Task: estimate the r²SCAN+U+rVV10 result for Bi2NiHfO6 in R-3m, no. 166.
Answer: atomic volume 13.7 Å³ per atom

Q: What does r²SCAN give for MgZn2P2 in P-3m1, no. 164?
A: The theoretical density is 4.18 g/cm3, the energy relative to the most stable decomposition products is -27 meV/atom and the E_coh per atom is 2.77 eV/atom.

Task: estimate the derived from r²SCAN and from the RPA on formation and cohesion (on r²SCAN's orbitals) result for HfTe in I41md, no. 109.
Answer: absolute deviation of the functional's formation energy E_f from the RPA value 0.01 eV/atom

Q: What does r²SCAN+rVV10 give for CuMgCrTe3 in R3m, no. 160?
A: The atomic volume is 24.3 Å³ per atom.

As measured, CuFe2O4 (phase not stated) has a density of 5.4 g/cm³.
Q: What does HSE06 give for tetragonal CuFe2O4 in I41/amd, no. 141?
A: The computed minimum direct band gap is 2.51 eV, the theoretical density is 5.37 g/cm3 and the energy relative to the most stable decomposition products is 77 meV/atom.

Q: What does r²SCAN give for 3C-SrIrO3?
A: The first-step weight loss due to O2 release is 4.2 %.

Task: estimate the r²SCAN+rVV10 result for PNO4 in P21, no. 4.
Answer: magnetization M 0.00 μ_B/atom

Q: What does r²SCAN+rVV10 give for NaCl-type CrTe?
A: The theoretical density is 6.43 g/cm3, the E_coh per atom is 3.48 eV/atom and the N(EF) is 0.364 per eV per atom.

Task: estimate the r²SCAN result for LaRhB in Amm2.
Answer: theoretical density 7.79 g/cm3, energy relative to the most stable decomposition products 52 meV/atom, E_coh per atom 5.89 eV/atom and N(EF) 0.24 per eV per atom

Task: estimate the r²SCAN result for Zr3FeB4 in Pmmm, no. 47 (no spin).
Answer: atomic volume 11.8 Å³ per atom

Task: estimate the the RPA on formation and cohesion (on r²SCAN's orbitals) result for Ca2C3 in C2/m, no. 12.
Answer: formation energy in the random phase approximation -0.24 eV/atom and atomisation energy per atom within the random phase approximation (RPA) 5.13 eV/atom

Experimentally, FePt (L1_0 tetragonal, P4/mmm) has a bulk modulus of 231 GPa (300 K, high-pressure synchrotron powder XRD).
Task: estimate the r²SCAN result for L10 FePt.
Answer: bulk modulus K 218 GPa

Task: estimate the r²SCAN result for the (331) surface of CoAl2 in Fm-3m (no spin).
Answer: surface energy per unit area 1.70 J m⁻²

Task: estimate the r²SCAN+rVV10 result for Ti2AsF in P4/mmm.
Answer: theoretical density 5.25 g/cm3, energy relative to the most stable decomposition products 347 meV/atom, E_coh per atom 5.01 eV/atom and N(EF) 0.73 per eV per atom

Task: estimate the PBEsol+DMFT at 600 K with a fixed double counting, paramagnetic result for Hf3V2C2 in I4/mmm, no. 139 (double counting: fixed, bands: pbesol, kelvin: 600).
Answer: DMFT gap in the paramagnetic phase 0.0 eV, m*/m_band (DMFT) 1.59, DMFT-calculated electronic heat capacity coefficient per f.u. 31.4 mJ/(mol K²), largest long-lived local moment along one axis in paramagnetic DMFT 0.85 μ_B and maximum root-mean-square z component of the instantaneous local moment in DMFT 2.07 μ_B

Q: What does HSE06 give for Fr2HgO2 in P42/mnm, no. 136?
A: The computed minimum direct band gap is 2.91 eV and the computed band gap including spin-orbit coupling is 2.89 eV.

Q: What does r²SCAN give for LaScHfO5 in C2/m, no. 12?
A: The formation enthalpy is -3.73 eV/atom.

Q: What does r²SCAN+rVV10 give for CoRuWTe6 in P63mc, no. 186?
A: The atomic volume is 24.6 Å³ per atom.

Task: estimate the r²SCAN result for MnNi4Al6 in Immm, no. 71.
Answer: G-modulus 85 GPa and modulus of elasticity in tension 212 GPa

Task: estimate the r²SCAN result for CuAuS in Cmcm, no. 63.
Answer: magnetization M 0.00 μ_B/atom

Q: What does r²SCAN+rVV10 give for PtC in R-3m, no. 166?
A: The formation enthalpy is 0.28 eV/atom.

Task: estimate the r²SCAN+U result for CaMg3VO5 in R3m.
Answer: bulk modulus K 156 GPa

Q: What does r²SCAN+DMFT on the frontier bands at 600 K give for MgTi3O6 in Ia-3, no. 206 (bands: r2scan, kelvin: 600)?
A: The z component of the instantaneous local moment in frontier-band DMFT is 0.81 μ_B.

Q: What does r²SCAN+DMFT at 600 K with a fixed double counting, paramagnetic give for Co4RhPt3 in Pmm2, no. 25?
A: The DMFT gap in the paramagnetic phase is 0.0 eV, the maximum root-mean-square z component of the instantaneous local moment in DMFT is 1.71 μ_B and the largest long-lived local moment along one axis in paramagnetic DMFT is 1.06 μ_B.